Simulation summary

r2SCAN run on CoNb (space group Pm-3m, no. 221) finished: calculated band gap = 0.0 eV
SCAN run on GeSi2C2Sn (space group Cm), +1.5% uniaxial strain along [010] finished: calculated band gap = 0.0 eV
r²SCAN0 run on Ga3AlSb4 (space group P3m1, no. 156), under 4 GPa pressure finished: calculated band gap = 1.8 eV
PBE run on Mn3FeSi4 (space group R3, no. 146) finished: calculated band gap = 0.0 eV
PBE run on Pb3SeTe2 (space group C2/m, no. 12), C2/m site ordering finished: calculated band gap = 0.5 eV
HSE06@PBE run on quartz (silicon(IV) oxide) (space group P3_221, no. 154), under 4.5 GPa pressure finished: calculated band gap = 8.2 eV [measured: SiO2 (quartz, P3121) at ambient pressure: band gap = 9.0 eV (approximate)]
HSE06@PBE run on Sn2ZnHgO6 (space group R3, no. 146) finished: calculated band gap = 2.0 eV
PBE run on lutetium oxysulphide (space group P-3m1, no. 164) finished: calculated band gap = 3.1 eV [measured: band gap = 4.48 eV (powder, diffuse reflectance)]
HSE06@PBE run on PbSi5C6 (space group P3m1, no. 156) finished: calculated band gap = 0.8 eV
LDA run on Ga2SnO4 (space group Ama2, no. 40) finished: calculated band gap = 2.9 eV
B3LYP run on YScAlN3 (space group P3m1) finished: calculated band gap = 1.8 eV
HSE06 run on Hg2Cd3Se5 (space group I-4m2, no. 119) finished: calculated band gap = 0.8 eV